When lead(II) zirconate (PbZrO3) (space group R-3c) is calculated with DFT-PBEsol, the atomic volume is 14 Å³/atom. Experiment gives PbZrO3 (Pbam) a volume of 14.25 Å³/atom (300 K, diffraction).

When the (101) FeSn4 surface (space group P4/mcc) (6.4 Å slab) is calculated with DFT-HSE06, the density of states N(E) averaged over approximately E_F ± 0.2 eV is 0.424 states/eV per atom, the spin polarization near E_F is -6.36 % and the maximum local spin moment is 2.754 μB.

We ran DFT-HSE06 on a neutral lanthanum-on-aluminum antisite defect (La_Al) in Ca2LaAlN (space group P4/mmm) (30-atom supercell, referenced to the pure elements) (remark: doubtful: it includes the strain energy of another functional's geometry) and found that its formation enthalpy is 2.4 eV.

When the (110) Zr4CN3 surface (space group P4/mmm) (9.2 Å slab) is calculated with MVS, the density of states N(E) averaged over approximately E_F ± 0.2 eV is 0.271 states/eV per atom.

We ran DFT-PBEsol on a neutral vanadium monovacancy (v_V) in V3Pd4 (space group P6/mmm) (supercell of 28 atoms, under palladium-rich conditions) and found that its formation enthalpy is 1.2 eV.

We ran DFT-PBEsol on Fe2CoGe (space group P4/mmm) and found that its density of states N(E) averaged over approximately E_F ± 0.4 eV is 0.976 states/eV per atom, its spin polarization near E_F is -48.69 % and its maximum local spin moment is 2.242 μB.

When Mn5Cr3Co4Ge4 (space group P-43m) is calculated with DFT (LDA) (remark: doubtful), the net magnetization is 0.6 μB/atom.

When an arsenic substitutional on germanium (As_Ge) (next to 1 C) in ordered Ge2.5Si4.5C (space group Pmm2) (1 of 20 replaced) is calculated with vdW-DF-cx (remark: doubtful: it includes the strain energy of another functional's geometry), the substitution energy E_sub is 0.6 eV.